As measured, CsS4Sb2 (P-1) has a = 6.367 Å (experimental cell quoted from ICSD, on the paper's own axes). Calculations on triclinic CsS4Sb2 (space group P-1) with GGA-PBE yield a unit-cell parameter a of 6.726 Å, a b-axis lattice constant of 7.069 Å, a length of lattice vector c of 9.806 Å, a crystallographic density Dx of 3.752 g cm⁻³, an average nearest-neighbor distance of 2.556 Å and an average bond length from Cs to its 9 closest atoms of 3.712 Å.

With r2SCAN+rVV10, we obtain for the point defect Hf_Zr^0 (site 1 of 3) in trigonal HfSSe7Zr3 (space group P3m1) (36-atom supercell, elemental reference states) (remark: doubtful: it includes the strain energy of another functional's geometry) a formation energy of 0.05 eV.

Experiment gives bulk PbS0.5Se0.5 (alloy, Fm-3m) a band gap of 0.33 eV (300 K). With HSE, we obtain for the (100) orthorhombic Pb2SSe surface (space group Pmn21) (d_slab = 8.6 Å) a calculated minimum direct band gap of 1.684 eV.

With r²SCAN, we obtain for monoclinic GeSi2Sn (space group Cm) an average DOS within approximately ±0.4 eV of the Fermi level of 0.083 states/eV per atom.

In the lab, Al0.25Ga0.75N (alloy, amorphous) shows an optical gap of 4.1 eV (film, from transmission cutoff near 300 nm, UV-visible transmission). Calculations on monoclinic AlGa3N4 (space group Pm) with GLLB-SC yield a calculated band gap of 3.62 eV.

With GGA-PBEsol, we obtain for a two-dimensional crystal of molybdenum ditelluride (MoTe2) a valence band maximum below the vacuum level of 4.95 eV.

With GGA-PBEsol, we obtain for monoclinic CoFeNi2 (space group Cm) a volume of 10.6 Å^3/atom.

With LDA, we obtain for a two-dimensional crystal of Al4NP3 an E_vac − E_CBM of 4.20 eV.

Calculations on a neutral Si vacancy (next to 3 N and 1 O) in BaSi6N8O (space group Imm2) (32-atom cell) with GGA-PBEsol yield a net μ_spin per cell of 3.998 μ_B.

When Ga3Te2Se (alloy, C2/m) is measured, the band gap is 1.78 eV (nanostructure, room-temperature photoluminescence). Calculations on a sheet of Ga3Te2Se (space group Cm) (2 layers) with PBE0@PBE yield a calculated minimum direct band gap of 2.576 eV.

Calculations on the (100) surface of AgCuAu2Sn2 (space group Immm) (4.1 Å film) with GGA-PBE yield a calculated band gap of 0.00 eV.

As measured, BeO (P63mc) has an electron affinity of 1.5 eV. Calculations on the (100) β-beryllia surface (d_slab = 11.5 Å) with GGA-PBEsol yield an E_vac − E_CBM of 1.09 eV.

With PET-OMat-S (machine-learned potential), we obtain for orthorhombic Al3AsSb2 (space group Imm2) a formation energy of -0.24 eV/atom.

With GGA-PBEsol, we obtain for Pb4SSe2Te (space group Pmm2) a unit-cell parameter a of 4.335 Å, a b-axis lattice constant of 6.172 Å and a length of lattice vector c of 8.724 Å.

Calculations on the (110) surface of Fe2PtPd (space group Pmmm) (4.3 Å film) with revPBE yield an average DOS within approximately ±0.2 eV of the Fermi level of 0.889 states/eV per atom, a spin polarization near the Fermi level of -57.69 % and a maximum local spin moment of 3.005 μ_B.

Calculations on the point defect Ni_Li^0 (site 2 of 2) in tetragonal FeLi2NiO4 (space group I-4m2) (supercell of 32 atoms) with GGA-PBEsol yield an average nearest-neighbor outward relaxation at the defect site of -0.035 Å and a largest displacement of a host atom of 0.095 Å.